Calculations on RhNiCu6 (P4/mmm) with PBEsol yield a computed bandgap energy of 0.00 eV.
Calculations on HfSnPtSe6 (Cm) with evGW@r²SCAN yield a computed bandgap energy of 1.63 eV.
Calculations on Na2YBiTe3Se (Pm) with DD-PBE0 yield a computed bandgap energy of 2.17 eV.
Calculations on RbScO2 (P63/mmc) with TPSSh yield a computed bandgap energy of 4.56 eV.
With LDA, we obtain for α-cristobalite germanium dioxide (+2% biaxial strain in the (110) plane) a computed bandgap energy of 3.65 eV. Measurements on unstrained GeO2 (rutile, P42/mnm) find a band gap of 4.68 eV (10 K, optical absorption).
With SOGGA, we obtain for Au2CuIn2Sn (R3m) a computed bandgap energy of 0.00 eV.
With HISS, we obtain for chalcopyrite-type zinc tin antimonide (+1.5% biaxial strain in the (110) plane) a computed bandgap energy of 0.65 eV. When unstrained ZnSnSb2 (chalcopyrite, I-42d) is measured, the band gap is 0.4 eV.
Calculations on lithium hexafluorostannate (P-31m) with HSE06 yield a computed bandgap energy of 7.83 eV.
With HSE12, we obtain for Ir5Ni (P4/mmm) (+1% biaxial strain in the (110) plane) a computed bandgap energy of 0.00 eV.
Calculations on AlPGeS (P3m1) with LDA yield a computed bandgap energy of 0.51 eV.
With r2SCAN, we obtain for ErFe2Si2 (I4/mmm) (remark: doubtful: the cell isn't fully relaxed) a computed bandgap energy of 0.00 eV.
With r2SCAN, we obtain for LiLa2AuO2Se2 (P-4m2) (+2.4% biaxial strain in the (001) plane) a computed bandgap energy of 1.54 eV.
With HSE06, we obtain for β-HgS (F-43m) (+0.5% uniaxial strain along [001]) a computed bandgap energy of 0.40 eV. In experiments on HgS (F-43m), the optical gap is 0.54 eV (film, absorption edge from transmission and reflection).
Calculations on Na2MgH4 (I4/mmm) with WC yield a computed bandgap energy of 3.34 eV.
With HSE06, we obtain for ordered Bi2AsSe1.5S0.5 (Cm) a computed bandgap energy of 0.58 eV.
With HSE06, we obtain for VO3 (R-3m) a computed bandgap energy of 0.00 eV.
With HSE06, we obtain for Mg5NbO6 (C2/m) (remark: doubtful: a missing or small moment may come from starting with too little spin, or none) a computed bandgap energy of 0.00 eV.
With HSE06, we obtain for SnSb4Se7 (P-3m1) a computed bandgap energy of 0.29 eV.
With MS2, we obtain for Pb6SSe3Te2 (Pmm2) a computed bandgap energy of 0.39 eV.
With r²SCAN0, we obtain for GaAlBAs3 (P3m1) (at 7.5 GPa) a computed bandgap energy of 2.18 eV.
Calculations on zinc-blende magnesium telluride (+2.4% uniaxial strain along [110], other dimensions held) with HSE06 yield a computed bandgap energy of 3.08 eV. As measured, unstrained MgTe (F-43m) has a band gap of 3.67 eV (2 K).
With HSEsol, we obtain for CaGa6 (P4/mmm) a computed bandgap energy of 0.00 eV.
With LDA, we obtain for ordered Zn0.4Hg0.6Te (I-4m2) a computed bandgap energy of 0.00 eV.
With HSE06, we obtain for ZrMg2Ga (I4/mmm) (on the lattice of ZrIn2Ga) a computed bandgap energy of 0.00 eV.